Simulation summary

Ru2Si (P-62m); MACE-MPA-0 (machine-learned potential); atomic volume: 13.5 Å3/atom
ordered Sc0.75Al0.25N (C2/m); r2SCAN meta-GGA; atomic volume: 10.7 Å3/atom
MgCd4ZnS6 (P3m1), +2.4% biaxial strain in the (10-10) plane; r2SCAN meta-GGA; atomic volume: 24.5 Å3/atom
VN (vanadium nitride) (P6_3/mmc); DFT (PBE); atomic volume: 8.7 Å3/atom; vs observed: VN (Fm-3m): volume = 8.79 Å³/atom (diffraction)
ZrVIrSi2 (I-4m2); DFT (PBEsol); atomic volume: 15.5 Å3/atom
ZrAg (Pm-3m); r2SCAN meta-GGA; atomic volume: 20.1 Å3/atom; vs observed: ZrAg (P4/nmm): volume = 19.85 Å³/atom (diffraction)
GeSi2N4 (Pm); GFN1-xTB (tight binding); atomic volume: 11.8 Å3/atom
VFe (Pm-3m), -1.5% biaxial strain in the (001) plane; PET-OMat-S (machine-learned potential); atomic volume: 11.8 Å3/atom; vs observed: unstrained VFe (Pm-3m): volume = 12.32 Å³/atom (diffraction)
Ca2SeSO6 (Pmn21), +2.4% biaxial strain in the (001) plane; PET-OMat-S+D3(BJ) (machine-learned potential); atomic volume: 14.4 Å3/atom
TiGeSi2O8 (Immm), -2% biaxial strain in the (100) plane; rigid-ion Morse (force field); atomic volume: 8.9 Å3/atom
MoPt2 (Immm); DFT (PBEsol); atomic volume: 14.9 Å3/atom; vs observed: volume = 15.06 Å³/atom (diffraction)
Ru4CoNiAl6 (Cmmm), +2% biaxial strain in the (001) plane; MACE-MPA-0 (machine-learned potential); atomic volume: 13.4 Å3/atom